InGa3N3As [Cm], +3% biaxial strain in the (010) plane / LDA / electronic density of states near the Fermi level (within about 0.2 eV): 0.095 states/eV per atom / strain-induced change in total energy: 19.98 meV atom⁻¹ / mean in-plane stress (negative in compression): 6.891 GPa
Rb2AuCuSe2 [C2/m], uniaxially strained by +1% along [001] / PBEsol / lowest zone-center optical phonon frequency (negative if imaginary): 23.67 cm^-1 / average ε∞: 5.055 / direction-averaged n(0): 2.248
SnGeN2 [I-42d] / BEEF-vdW (remark: doubtful: the gap is so narrow that the bands may be crossed or inverted) / calculated lowest direct bandgap: 0.682 eV
Ba2HfO4 [I4/mmm], cell parameters taken from Ba2GeO4 / HSE06 / calculated lowest direct bandgap: 4.932 eV
Hg2Zn4S3Se3 [P3m1], uniaxially strained by +1% along [0001] / PBEsol / strain-induced change in total energy: 0.656 meV atom⁻¹ / longitudinal stress in uniaxial tension (+) or compression (−): 0.931 GPa
In2GaTeSe2 [P3m1], +1.6% uniaxial strain along [11-20], other dimensions held / LDA (remark: doubtful: the k-points may have missed a band edge, or a crossing of bands) / calculated band gap: 0.19 eV
HfZrW2V4Ge4 [I4mm] / r2SCAN / electronic density of states near the Fermi level (within about 0.4 eV): 0.551 states/eV per atom
Ta2CAs [R3m] / HSE06 / E_f: -0.68 eV per atom
Nb4Mo [I4/m] / PBEsol (remark: without LO-TO splitting) / ω_max(Γ): 225 cm^-1
YCrF6 [Fm-3m], on the lattice of YTiF6 / HSE06 / largest atomic spin magnetic moment: 2.864 μB
CoNiGe2Si2 [R-3m] / SevenNet-0 (machine-learned potential) / V/N: 14.2 Å³ per atom
TiV2MoO6 [R3], +1.2% biaxial strain in the (11-20) plane / PBEsol (remark: without LO-TO splitting) / ω_max(Γ): 624 cm^-1
L10 CoPt, uniaxially strained by +2% along [001] / HSE06 / electronic density of states near the Fermi level (within about 0.2 eV): 0.400 states/eV per atom / DOS spin polarization near EF: -44.33 % / largest atomic spin magnetic moment: 2.348 μB; vs observed: CoPt (P4/mmm): ordered moment 1.7 μB (for Co, on a powder)
SrCaBi3 [C2/c] / HSE06 / calculated band gap: 0.00 eV
La4Ni3PtZn2 [Cm] / PET-OMat-S (machine-learned potential) / VRH shear modulus G: 19.40 GPa / aggregate Young's modulus Y (VRH): 53.55 GPa / highest Gamma-point phonon wavenumber of the calculated cell: 173.8 cm^-1 / energy of mixing ΔE_mix (reference states: La2Ni2Zn and La2Pt2Zn, both in space group Immm): -1.950 meV atom⁻¹ / Hill-averaged Poisson ratio: 0.380 / isotropic aggregate VP: 3.486 km/s
ScCdAu4 [F-43m] / r2SCAN / density: 13.60 g cm⁻³ / average nearest-neighbour interatomic distance: 2.890 Å / cell length a: 7.729 Å / average distance from the Au site to its 6 nearest neighbors: 2.733 Å
HfPt2Te6 [R-3] / r2SCAN+D3(BJ) / density: 8.494 g cm⁻³ / average nearest-neighbour interatomic distance: 2.728 Å / cell length a: 6.815 Å / unit cell dimension c: 19.45 Å / average distance from the Te site to its 3 nearest neighbors: 2.766 Å
Ca2MgN2 [Cc] / LDA / V/N: 15.6 Å³ per atom
Pt3S4Te2 [C2/m] / rev-vdW-DF2 / V/N: 22.3 Å³ per atom
GaAlN2 [R3m] / r2SCAN / lowest zone-center optical phonon frequency (negative if imaginary): 186.5 cm^-1 / orientation-averaged phonon thermal conductivity at 300 K: 155.3 W/(m K) / phonon thermal conductivity κph in the plane normal to c at 300 K: 174.1 W/(m K) / κph ∥ c at 300 K: 117.6 W/(m K) / Tr(κL)/3 at 300 K with zero isotopic mass variance: 168.7 W/(m K)
Zr2IrCo3 [R-3m] / PBEsol / second-order elastic constant C33: 382.6 GPa / second-order elastic constant C44: 106.5 GPa / Hill-averaged Poisson ratio: 0.294 / isotropic aggregate VP: 5.817 km/s / polycrystalline transverse sound velocity: 3.144 km/s / Debye temperature (elastic): 433.5 K
InGa3Sb2As2 [Pm] / MACE-MPA-0+D3(BJ) (machine-learned potential) / isotropic aggregate VP: 4.031 km/s / polycrystalline transverse sound velocity: 2.177 km/s / Debye temperature (elastic): 240.6 K
B3N2As [P3m1] / r2SCAN / V/N: 8.3 Å³ per atom
W2Ti2S7Se [P3m1], +3% (0001) biaxial strain, out-of-plane dimension fixed / rVV10 / lowest zone-center optical phonon frequency (negative if imaginary): 11.46 cm^-1
SnGeO4 [I-4m2], -2.4% (001) biaxial strain, out-of-plane dimension fixed / HSE06 / calculated band gap: 3.61 eV
Hf2PdSi2 [Immm] / SevenNet-0 (machine-learned potential) (remark: without LO-TO splitting) / ω_max(Γ): 432 cm^-1
La2YF3At6 [Cm] / rVV10 / V/N: 32.2 Å³ per atom
LiICl2 [R-3m] / PET-OMat-S (machine-learned potential) / V/N: 40.8 Å³ per atom
In2SeBrCl3 [Fmm2] / AFQMC / E_coh: 2.524 eV per atom
InGa2AlSb4 [Pmm2] / PBEsol / polycrystalline transverse sound velocity: 2.269 km/s / Debye temperature (elastic): 241.6 K
Zr3Sc3Ru2Pt4 [I4/mmm] / HISS / calculated band gap: 0.00 eV
SrYAl4 [I-4m2] / OFR2 / E_f: -0.32 eV per atom